First-principles data

Task: estimate the BLYP result for neutral interstitial B in Zr2Sn [I4/mcm] (24-atom supercell).
Answer: density of states within about 0.4 eV of the Fermi level 0.658 states/eV per atom

Q: What does r2SCAN+D3(BJ) give for the CsTiO6I(11-20) surface [P312] (slab thickness = 10.4 Å)?
A: The electron affinity is 5.23 eV.

Q: What does HSE06 give for Hf substituting for Li in ferroelectric LiNbO3 [R3c] (1 in 8) (remark: doubtful: the moment doesn't fit the electron count, so bands are partly filled on this k-mesh)?
A: The theoretical widest gap near the Fermi level is 4.186 eV, the theoretical gap between filled and empty levels is 0.000 eV, the net spin moment of the cell is 1.748 μB and the largest spin moment on one atom is 0.227 μB.
In experiments on undoped LiNbO3 (R3c), the optical gap is 3.85 eV (optical absorption).

Task: estimate the EAM (force field) result for Co3Pd4Ni [P-6m2].
Answer: elastic constant C44 45.46 GPa and Poisson's ratio (Hill average) 0.357